Computed values

We ran PBE on SmNiZn (P-62m) and found that its volume is 18.8 Å³ per atom. When orthorhombic barium zinc aluminum silicide (Ba2ZnAlSi2) (Pmm2, no. 25) is calculated with r2SCAN, the volume is 27.3 Å³ per atom. When rhombohedral Nb2Ni3Al intermetallic (R-3m, no. 166) is calculated with r2SCAN, the volume is 13.4 Å³ per atom. We ran r2SCAN on hexagonal Y3RhIr2Sn3 intermetallic (P-62m, no. 189) (ISPIN = 1) and found that its volume is 21.0 Å³ per atom. We ran r2SCAN+rVV10 on tetragonal cesium tetraiodogallate (I-4, no. 82) and found that its volume is 43.2 Å³ per atom. We ran r2SCAN on hexagonal titanium tungsten molybdenum carbide (TiW2MoC4) (P6_3/mmc, no. 194) and found that its volume is 10.2 Å³ per atom. When Na3BS3 (C2/c) is measured, the volume is 20.90 Å³/atom (diffraction). When rhombohedral sodium orthothioborate (R-3c, no. 167) is calculated with PBE, the volume is 21.7 Å³ per atom. We ran r2SCAN on hexagonal LiYb2MgSn2 intermetallic (P-6m2, no. 187) and found that its volume is 24.6 Å³ per atom. When hexagonal Ba3SnSe3Cl2 (P6_3/mcm, no. 193) is calculated with r2SCAN+rVV10, the volume is 29.3 Å³ per atom. We ran r2SCAN on monoclinic Na2SiSe3 (C2/m, no. 12) and found that its volume is 28.2 Å³ per atom. We ran r2SCAN on cubic potassium silver oxide (K3AgO) (Pm-3m, no. 221) and found that its volume is 29.6 Å³ per atom. We ran PBE on rhombohedral zirconium vanadium nitride (ZrV2N2) (R-3m, no. 166) and found that its volume is 11.3 Å³ per atom. When trigonal CePt2Be2 intermetallic (P-3m1, no. 164) is calculated with PBE, the volume is 17.7 Å³ per atom. In experiments on SbAsF8 (P21/m), the volume is 15.48 Å³/atom (diffraction). We ran r2SCAN+D3 on triclinic SbAsF8 (P1, no. 1) and found that its volume is 15.3 Å³ per atom. Experiment gives Cr2P2O7 (C2/c) a volume of 11.83 Å³/atom (140 K, diffraction). When thortveitite-type chromium(II) diphosphate is calculated with r2SCAN+rVV10, the volume is 11.5 Å³ per atom. When monoclinic sodium ruthenium oxide (Na3RuO4) (C2/m, no. 12) is calculated with r2SCAN, the volume is 11.7 Å³ per atom.